According to HSE06, Al3CoRu2 [P4/mmm, #123] has an elastic constant C33 of 392.6 GPa, an elastic constant C44 of 130.9 GPa, a ν_H of 0.243, an aggregate compressional wave velocity V_P of 7.196 km s⁻¹, a shear sound speed (polycrystalline) of 4.194 km s⁻¹ and a Debye temperature from elastic wave velocities of 596.1 K.
According to PBEsol, YPt3P [I4mm] has an elastic constant C33 of 327.4 GPa, an elastic constant C44 of 70.68 GPa, a free-carrier plasma energy averaged over all directions of 3.885 eV, an ω_p (basal plane) of 3.919 eV, a c-axis Drude plasma frequency of 3.815 eV and a product of resistivity and electron mean free path, averaged over directions of 17.64 10⁻¹⁶ Ω m².
According to PBEsol, Ag2Ni3In [R-3m] has an elastic constant C33 of 187.5 GPa, an elastic constant C44 of 46.21 GPa, a free-carrier plasma energy averaged over all directions of 3.922 eV, an ω_p (basal plane) of 4.035 eV, a c-axis Drude plasma frequency of 3.686 eV and a product of resistivity and electron mean free path, averaged over directions of 11.12 10⁻¹⁶ Ω m².
At the PBEsol level, Sc2N [I41/amd, #141] shows an elastic constant C33 of 166.4 GPa, an elastic constant C44 of 88.79 GPa, a free-carrier plasma energy averaged over all directions of 2.801 eV, an ω_p (basal plane) of 2.513 eV, a c-axis Drude plasma frequency of 3.302 eV and a product of resistivity and electron mean free path, averaged over directions of 14.32 10⁻¹⁶ Ω m².
According to PBEsol, TaW2MoP4 [P-6m2] has an elastic constant C33 of 502.3 GPa, an elastic constant C44 of 199.0 GPa, a ν_H of 0.252, an aggregate compressional wave velocity V_P of 6.277 km s⁻¹, a shear sound speed (polycrystalline) of 3.616 km s⁻¹ and a Debye temperature from elastic wave velocities of 490.2 K.
At the PBEsol level, ZnIr2Si [P4/mmm, #123] shows an elastic constant C33 of 272.0 GPa, an elastic constant C44 of 92.76 GPa, a free-carrier plasma energy averaged over all directions of 5.917 eV, an ω_p (basal plane) of 5.775 eV, a c-axis Drude plasma frequency of 6.189 eV and a product of resistivity and electron mean free path, averaged over directions of 11.42 10⁻¹⁶ Ω m².
According to PBEsol, Ga2AlAsBi2 [P3m1, #156] has an elastic constant C33 of 91.74 GPa, an elastic constant C44 of 22.18 GPa, a ν_H of 0.289, an aggregate compressional wave velocity V_P of 3.527 km s⁻¹, a shear sound speed (polycrystalline) of 1.920 km s⁻¹ and a Debye temperature from elastic wave velocities of 208.2 K.
At the HSEsol level, MgPd2Cd3 [P6/mmm] shows an elastic constant C33 of 190.6 GPa, an elastic constant C44 of 36.68 GPa, a ν_H of 0.355, an aggregate compressional wave velocity V_P of 3.951 km s⁻¹, a shear sound speed (polycrystalline) of 1.871 km s⁻¹ and a Debye temperature from elastic wave velocities of 232.2 K.
At the HSE06 level, TlPbKBr6 [P312, #149] shows an elastic constant C33 of 10.28 GPa, an elastic constant C44 of 4.04 GPa, a ν_H of 0.338, an aggregate compressional wave velocity V_P of 1.927 km s⁻¹, a shear sound speed (polycrystalline) of 0.952 km s⁻¹ and a Debye temperature from elastic wave velocities of 93.60 K.
According to PBEsol, RhRuBa2Si2 [P-4m2, #115] has an elastic constant C33 of 9.41 GPa, an elastic constant C44 of 9.43 GPa, a ν_H of 0.193, an aggregate compressional wave velocity V_P of 3.063 km s⁻¹, a shear sound speed (polycrystalline) of 1.890 km s⁻¹ and a Debye temperature from elastic wave velocities of 209.5 K.
At the r2SCAN level, Pt3V2 [I4/mmm, #139] shows an elastic constant C33 of 421.7 GPa, an elastic constant C44 of 123.4 GPa, a ν_H of 0.288, an aggregate compressional wave velocity V_P of 5.176 km s⁻¹, a shear sound speed (polycrystalline) of 2.825 km s⁻¹ and a Debye temperature from elastic wave velocities of 386.9 K.
According to rVV10, Hf2PS2 [R-3m, #166] has an elastic constant C33 of 61.79 GPa, an elastic constant C44 of 15.25 GPa and a ν_H of 0.256.
According to PBEsol, Sn2Ca2GeP [P4mm, #99] has an elastic constant C33 of 91.06 GPa, an elastic constant C44 of 16.53 GPa, a free-carrier plasma energy averaged over all directions of 3.635 eV, an ω_p (basal plane) of 4.042 eV, a c-axis Drude plasma frequency of 2.639 eV and a product of resistivity and electron mean free path, averaged over directions of 23.31 10⁻¹⁶ Ω m².
According to LDA, MgAl2Se4 [I-42m] has an elastic constant C33 of 51.46 GPa, an elastic constant C44 of 21.98 GPa and a ν_H of 0.302.
According to PBEsol, Ag2V2C [R-3m, #166] has an elastic constant C33 of 239.5 GPa, an elastic constant C44 of 45.22 GPa, a free-carrier plasma energy averaged over all directions of 3.857 eV, an ω_p (basal plane) of 4.126 eV, a c-axis Drude plasma frequency of 3.252 eV and a product of resistivity and electron mean free path, averaged over directions of 11.74 10⁻¹⁶ Ω m².
According to PBEsol, GdKPo2 [P63/mmc, #194] has an elastic constant C33 of 41.09 GPa, an elastic constant C44 of 15.98 GPa, a maximum spin magnetic moment on a single atom of 6.930 μ_B, a ν_H of 0.264, an aggregate compressional wave velocity V_P of 2.561 km s⁻¹ and a shear sound speed (polycrystalline) of 1.451 km s⁻¹.
At the PBEsol level, ZnPd6W [P4/mmm, #123] shows an elastic constant C33 of 284.7 GPa, an elastic constant C44 of 114.1 GPa, a ν_H of 0.308, an aggregate compressional wave velocity V_P of 5.125 km s⁻¹, a shear sound speed (polycrystalline) of 2.700 km s⁻¹ and a Debye temperature from elastic wave velocities of 369.3 K.
At the PBEsol level, Ru2SrSiP [I4mm, #107] shows an elastic constant C33 of 94.38 GPa, an elastic constant C44 of 75.79 GPa, a free-carrier plasma energy averaged over all directions of 4.067 eV, an ω_p (basal plane) of 3.687 eV, a c-axis Drude plasma frequency of 4.737 eV and a product of resistivity and electron mean free path, averaged over directions of 15.62 10⁻¹⁶ Ω m².
At the PBEsol level, AuVTi2 [P4/mmm, #123] shows an elastic constant C33 of 193.0 GPa, an elastic constant C44 of 71.16 GPa, a free-carrier plasma energy averaged over all directions of 4.898 eV, an ω_p (basal plane) of 5.221 eV, a c-axis Drude plasma frequency of 4.180 eV and a product of resistivity and electron mean free path, averaged over directions of 8.124 10⁻¹⁶ Ω m².
According to PBEsol, Ag3La2Ba [P4/mmm, #123] has an elastic constant C33 of 65.31 GPa, an elastic constant C44 of 19.64 GPa, a free-carrier plasma energy averaged over all directions of 4.328 eV, an ω_p (basal plane) of 4.662 eV, a c-axis Drude plasma frequency of 3.567 eV and a product of resistivity and electron mean free path, averaged over directions of 12.80 10⁻¹⁶ Ω m².
According to PBEsol, ordered GaP0.25As0.75 [I-42m, #121] has an elastic constant C33 of 115.2 GPa, an elastic constant C44 of 57.96 GPa, a ν_H of 0.242, a Vickers hardness (empirical model) of 6.874 GPa, an aggregate compressional wave velocity V_P of 5.148 km s⁻¹ and a shear sound speed (polycrystalline) of 3.003 km s⁻¹.
In experiments on MgCO3 (R-3c) at ambient pressure, the C33 is 156 GPa (ultrasonic) and the Debye temperature is 746.8 K (single crystal, 298 K, from elastic constants, Hill average from single-crystal elastic constants, ultrasonic pulse). In experiments on MgCO3 (magnesite, R-3c) at ambient pressure, the C44 is 54.8 GPa, the Poisson's ratio is 0.247, the longitudinal speed of sound is 8.2 km/s and the transverse speed of sound is 4.75 km/s. According to r2SCAN, magnesite (MgCO3) [R-3c, #167] (under 5 GPa pressure) has an elastic constant C33 of 188.2 GPa, an elastic constant C44 of 70.96 GPa, a ν_H of 0.261, an aggregate compressional wave velocity V_P of 8.955 km s⁻¹, a shear sound speed (polycrystalline) of 5.093 km s⁻¹ and a Debye temperature from elastic wave velocities of 814.0 K.
According to PBEsol, Al2GaSb3 [P3m1, #156] has an elastic constant C33 of 103.3 GPa, an elastic constant C44 of 26.09 GPa, a ν_H of 0.266, a Vickers hardness (empirical model) of 4.453 GPa, an aggregate compressional wave velocity V_P of 4.458 km s⁻¹ and a shear sound speed (polycrystalline) of 2.518 km s⁻¹.
According to LDA, AuBaH3 [R3m, #160] has an elastic constant C33 of 48.99 GPa, an elastic constant C44 of 13.95 GPa, a ν_H of 0.268, an aggregate compressional wave velocity V_P of 2.837 km s⁻¹, a shear sound speed (polycrystalline) of 1.597 km s⁻¹ and a Debye temperature from elastic wave velocities of 216.8 K.
At the PBEsol level, In2Ti6P [P-62m, #189] shows an elastic constant C33 of 149.4 GPa, an elastic constant C44 of 73.61 GPa, a ν_H of 0.300, an aggregate compressional wave velocity V_P of 5.708 km s⁻¹, a shear sound speed (polycrystalline) of 3.049 km s⁻¹ and a Debye temperature from elastic wave velocities of 393.1 K.
According to PBEsol, V2TiN [P4/nmm, #129] has an elastic constant C33 of 380.4 GPa, an elastic constant C44 of 59.49 GPa, a ν_H of 0.330, an aggregate compressional wave velocity V_P of 7.619 km s⁻¹, a shear sound speed (polycrystalline) of 3.839 km s⁻¹ and a Debye temperature from elastic wave velocities of 569.8 K.
At the PBEsol level, SrRu2Ga3 [P6/mmm] shows an elastic constant C33 of 231.7 GPa, an elastic constant C44 of 57.73 GPa, a free-carrier plasma energy averaged over all directions of 3.767 eV, an ω_p (basal plane) of 2.595 eV, a c-axis Drude plasma frequency of 5.395 eV and a product of resistivity and electron mean free path, averaged over directions of 16.65 10⁻¹⁶ Ω m².
According to PBEsol, AgIn2GaF6 [P-3m1] has an elastic constant C33 of 59.11 GPa, an elastic constant C44 of 1.68 GPa and a ν_H of 0.215.
At the PBEsol level, AgPt4La [P-6m2, #187] shows an elastic constant C33 of 307.2 GPa, an elastic constant C44 of 60.22 GPa, a free-carrier plasma energy averaged over all directions of 3.312 eV, an ω_p (basal plane) of 3.096 eV, a c-axis Drude plasma frequency of 3.705 eV and a product of resistivity and electron mean free path, averaged over directions of 16.80 10⁻¹⁶ Ω m².
At the PBEsol level, ordered Ta1.5Nb0.5VC3 [P3m1, #156] shows an elastic constant C33 of 573.9 GPa, an elastic constant C44 of 259.0 GPa, a ν_H of 0.223, an aggregate compressional wave velocity V_P of 7.562 km s⁻¹, a shear sound speed (polycrystalline) of 4.517 km s⁻¹ and a Debye temperature from elastic wave velocities of 684.9 K.
At the HSE06 level, Ag3Sc2 [I4/mmm, #139] shows an elastic constant C33 of 125.0 GPa, an elastic constant C44 of 49.63 GPa and a ν_H of 0.308.
At the PBEsol level, W4VTa3 [P4/mmm, #123] shows an elastic constant C33 of 395.5 GPa, an elastic constant C44 of 62.85 GPa, a ν_H of 0.369, an aggregate compressional wave velocity V_P of 4.579 km s⁻¹, a shear sound speed (polycrystalline) of 2.086 km s⁻¹ and a Debye temperature from elastic wave velocities of 278.0 K.